Calculated properties

Within PBEsol, Pb2SeS [R-3m, No. 166] (1 + 1 superlattice) is found to have a volume per atom of 27.0 Å³ per atom.
Within HSE06, Ba2SrMgSe2S2 [Pm] (1 + 1 superlattice) is found to have a volume per atom of 29.1 Å³ per atom.
Y4PdAuPb2 [P-1, No. 2] (2 + 2 superlattice) was studied in PBEsol, where its volume per atom equals 25.2 Å³ per atom.
Within r2SCAN, RhPt2Ga2 [Cmmm, No. 65] is found to have a volume per atom of 14.8 Å³ per atom.
Ni3Pt [I4/mmm] was studied in r2SCAN, where its volume per atom equals 11.9 Å³ per atom.
Within LDA, Mn2Rh2Co2AlGa [P-4m2, No. 115] (2 + 2 superlattice) is found to have a volume per atom of 11.9 Å³ per atom.
ZrScAl [P3m1, No. 156] (4 + 4 superlattice) was studied in MACE-MPA-0 (machine-learned potential), where its volume per atom equals 20.8 Å³ per atom.
TaNbMo6 [P4/mmm, No. 123] (1 + 1 superlattice) was studied in MACE-MPA-0 (machine-learned potential), where its volume per atom equals 16.3 Å³ per atom.
Within PET-MAD-S 1.6 (machine-learned potential), tetragonal LaVO4 [I41/amd] is found to have a volume per atom of 15.2 Å³ per atom. Experiment gives LaVO4 (P21/c) a volume of 13.91 Å³/atom (diffraction).
LaCl2I [P2_1/m, No. 11] was studied in MACE-MPA-0 (machine-learned potential), where its volume per atom equals 31.1 Å³ per atom.
Ca2PtRhSi2 [P-4m2, No. 115] (1 + 1 superlattice) was studied in SG4, where its volume per atom equals 19.3 Å³ per atom.
Within HISS, TaZn3 [P-6m2, No. 187] is found to have a volume per atom of 15.8 Å³ per atom.
Within MACE-MPA-0 (machine-learned potential), Zr4In2AlGa [Cmmm, No. 65] (2 + 2 superlattice) is found to have a volume per atom of 20.7 Å³ per atom.
TaTiSi [P4/mbm] (1 + 1 superlattice) was studied in r2SCAN+SOC, where its volume per atom equals 15.7 Å³ per atom.
Nb5Cu [Cmmm] was studied in PET-MAD-S 1.6 (machine-learned potential), where its volume per atom equals 17.1 Å³ per atom.
Within PBEsol, Zr2CN [P4/mmm, No. 123] (1 + 1 superlattice) is found to have a volume per atom of 12.3 Å³ per atom.
Within r2SCAN, Mn4Al2InGa [P4/mmm, No. 123] (1 + 1 superlattice) (remark: doubtful) is found to have a volume per atom of 15.0 Å³ per atom.
Within r2SCAN, CsKTl2Pb2 [P4mm] is found to have a volume per atom of 40.0 Å³ per atom.
Within SevenNet-l3i5+D3(BJ) (machine-learned potential), InGaSe3 [R3m, No. 160] is found to have a volume per atom of 25.5 Å³ per atom.
Within rigid-ion Morse (force field), MgZnO2 [P3m1, No. 156] (1 + 1 superlattice) is found to have a volume per atom of 11.8 Å³ per atom.
Within EAM (force field), Ag2CuNi [Cmm2] (2 + 2 superlattice) is found to have a volume per atom of 14.7 Å³ per atom.
HgCdSTe [R3m] was studied in r2SCAN, where its volume per atom equals 30.4 Å³ per atom.
Within PET-MAD-S 1.6 (machine-learned potential), tricopper silicide (Cu3Si) [Pmmn, No. 59] is found to have a volume per atom of 11.6 Å³ per atom.
Within PET-MAD-S 1.6 (machine-learned potential), Ba2La2Cu2Se3S3 [Pm, No. 6] (1 + 1 superlattice) is found to have a volume per atom of 27.9 Å³ per atom.
LuScNAs [P2/m, No. 10] (1 + 1 superlattice) was studied in r2SCAN, where its volume per atom equals 16.6 Å³ per atom.
Ge2HfZrO6 [Pm, No. 6] (1 + 1 superlattice) was studied in HSE06, where its volume per atom equals 14.1 Å³ per atom.
Within r2SCAN, CeCoSiH [P4/nmm] is found to have a volume per atom of 14.2 Å³ per atom.
Within r2SCAN+rVV10, GeIBr [P3m1, No. 156] (3 + 3 superlattice) is found to have a volume per atom of 32.3 Å³ per atom.
Within PBEsol, Cs2Au2TeSe [C2/m] (2 + 2 superlattice) is found to have a volume per atom of 38.5 Å³ per atom.
MoWCr10 [Pmmm] (1 + 1 superlattice) was studied in PBEsol, where its volume per atom equals 11.9 Å³ per atom.
Within r2SCAN, CdGeP2 [R3m] is found to have a volume per atom of 23.2 Å³ per atom. Experimentally, CdGeP2 (I-42d) has a volume of 22.15 Å³/atom (diffraction).
V2Cr2GaSnC2 [P-3m1, No. 164] (2 + 2 superlattice) was studied in r2SCAN (remark: doubtful), where its volume per atom equals 12.7 Å³ per atom.